First-principles data

compound; symmetry; system; lab value; functional; remark; result
TaOsTe4; C2/m; -; -; r2SCAN+rVV10; -; net magnetic moment μ 0.00 μB/atom
AlTlTe2; I4/mcm; -; -; HSEsol; -; calculated E_gap 0.86 eV
ZrLi2S3; C2/c; -; -; DFT-PBE; -; "ρ 3.11 g/cc; E_compound − E_competing phases 17 meV atom⁻¹; E_coh 4.60 eV per atom"
SrCsF3; Fd-3m; -; -; DFT-r2SCAN; -; "ρ 3.89 g/cc; E_coh 4.62 eV per atom"
MgCu2CaN2; P-4m2; -; -; DFT-HSE06; -; calculated Eg (direct) 2.00 eV
AlYCs2F6; R3m; -; -; DFT-r2SCAN; -; net magnetic moment μ 0.00 μB/atom
Mn2CaO4; Ama2; -; -; r2SCAN+rVV10; -; calculated E_gap 1.19 eV
Pt3NiSc3; R-3; -; -; DFT-r2SCAN; -; "ρ 10.93 g/cc; E_compound − E_competing phases 72 meV atom⁻¹; E_coh 5.89 eV per atom; density of states at the Fermi energy 0.48 per eV per atom"
Ga3Au6Rh2; Immm; NM calculation; -; DFT-r2SCAN; -; E_f -0.29 eV per atom
VMnBa2O6; I4/mmm; -; -; r2SCAN+U; -; net magnetic moment μ 0.00 μB/atom
Ag4Li2O3; C2/m; -; -; DFT-PBEsol; -; calculated Eg (direct) 1.05 eV
MnLi2S2; I2_12_12_1; -; -; DFT-r2SCAN; -; E_compound − E_competing phases 28 meV atom⁻¹
TiRbF4; Cmcm; -; -; DFT-r2SCAN; -; "maximum on-site magnetic moment 0.69 μ_B; saturation magnetisation μ_0M_s 0.00 T; energy by which FM order is favored over the best competing order -27 meV per magnetic atom"
Au3SeCl; R3m; -; -; DFT-HSE06; -; calculated E_gap 2.71 eV
PtHgSe3; R-3; -; -; r2SCAN+rVV10; the crystal is unstable; energy release (−ΔE) on reactive uptake of O2 2.59 eV per molecule
Ag2VO4; C2/m; -; -; DFT-HSE06; -; calculated Eg (direct) 1.15 eV
TlBr; I4_1md; -; TlBr (Pm-3m): formation enthalpy -41.5 kcal/mol, or -0.9 eV/atom (298 K); rev-vdW-DF2; -; E_f -0.82 eV per atom
V2FeSe4; Cmmm; -; -; DFT-r2SCAN; -; "ρ 5.56 g/cc; E_compound − E_competing phases 150 meV atom⁻¹; E_coh 4.13 eV per atom; density of states at the Fermi energy 0.42 per eV per atom"
MgF2; I4/mmm; -; MgF2 (P42/mnm): band gap 12.4 eV (reflectance); DFT-HSE06; -; calculated E_gap 8.65 eV
CrYB4; Cmmm; -; -; DFT-r2SCAN; -; E_f -0.70 eV per atom
Pt2CuAg5O8; C2/m; -; -; r2SCANh; -; E_f -0.41 eV per atom
VKF3; P6_3/mmc; -; -; r2SCAN+U; -; "ρ 3.18 g/cc; E_compound − E_competing phases 113 meV atom⁻¹"
Rb2MnClF4; P4/mmm; -; -; DFT-HSE06; -; calculated E_gap 4.02 eV
Lu2LiSbO6; R3; -; -; DFT-HSE06; -; E_f -2.67 eV per atom